First-principles data

| compound | symmetry | theory | remark | volume [A^3/atom] | experimental value |
|---|---|---|---|---|---|
| CdZn2Li3Rb3S6 | F222, #22 | PET-MAD-S 1.6 (machine-learned potential) | - | 22.6 | - |
| VAu2BaSe4 | I222, #23 | DFT-r2SCAN | - | 27.9 | - |
| BaMgAuGa2 | Imm2 | PET-OMAD-S (machine-learned potential) | - | 23.0 | - |
| Hg2Al3GaSe4 | Cm | DFT-r2SCAN | - | 27.9 | - |
| HgCu2GeS4 | Fmm2, #42 | DFT-PBEsol | - | 19.5 | HgCu2GeS4 (I-42m): volume 19.84 Å³/atom (diffraction) |
| MgAgCl3 | R-3 | DFT-HSE06 | - | 22.8 | - |
| La4PdPt3Ge4N4 | I-42m | DFT-PBEsol | - | 17.2 | - |
| V2WMo2 | R-3m | MACE-MPA-0 (machine-learned potential) | - | 14.9 | - |
| Mg4Cu4Au | I4/mmm, #139 | DFT-r2SCAN | - | 15.4 | - |
| In2Mg | Cm, #8 | PET-OMAD-S (machine-learned potential) | - | 23.8 | - |
| AuBaSbSe3 | P21/m, #11 | DFT-PBEsol | - | 26.5 | - |
| GaNb2 | I4/mmm, #139 | DFT-PBEsol | - | 16.7 | - |
| LaCsTe2 | R3m, #160 | SevenNet-0 (machine-learned potential) | - | 44.6 | - |
| CdPb2S3 | Immm, #71 | DFT-r2SCAN | - | 24.5 | - |
| Cd3Mg2Se2Te3 | Cm, #8 | DFT-PBEsol | - | 30.9 | - |
| LiAuS2 | C2/m | PET-OMat-S (machine-learned potential) | - | 19.7 | - |
| MoW5V6 | Immm, #71 | PET-MAD-S 1.6 (machine-learned potential) | - | 14.6 | - |
| Mn | Cmcm, #63 | DFT-PBEsol | - | 10.4 | Mn (I-43m): volume 12.20 Å³/atom (diffraction) |
| AlZn4Pd5 | P4/mmm, #123 | DFT-r2SCAN | - | 14.0 | - |
| Pd3Cu4 | Fmmm | EAM (force field) | doubtful: it relaxed to a cell whose proportions differ from the given one's by over 8% | 13.3 | - |
| BiNbO4 | I41/a | DFT-r2SCAN | - | 13.4 | BiNbO4 (P-1): volume 13.55 Å³/atom (diffraction) |
| HgZn2CdSe3Te | Cm, #8 | DFT-PBEsol | - | 26.7 | - |
| orthorhombic Cu2BaSe2 | - | DFT-PBEsol | - | 20.7 | volume 21.78 Å³/atom (diffraction) |
| AlGa2AsSe3 | Cm, #8 | r2SCAN+D3(BJ)-ATM | - | 24.2 | - |
| Zn3Mg2S5 | I-4m2, #119 | SevenNet-0 (machine-learned potential) | - | 21.4 | - |
| A15 GaNb3 | - | DFT-PBEsol | - | 16.8 | volume 17.21 Å³/atom (diffraction) |
| Bi2MgBa2 | Ibam, #72 | DFT-r2SCAN | - | 39.8 | - |
| Sr3Pd2Sn3 | C2/m | DFT-PBEsol | - | 27.2 | - |
| In2Al2ScY3N8 | P2/m, #10 | MACE-MPA-0 (machine-learned potential) | - | 12.3 | - |
| HgMg3Se4 | P-43m, #215 | PET-OMat-S (machine-learned potential) | - | 27.8 | - |
| Al2Ga2PSb3 | Cm, #8 | DFT-r2SCAN | - | 27.0 | - |
| TiHfZr7 | P-6m2 | PET-OMAD-S (machine-learned potential) | - | 21.4 | - |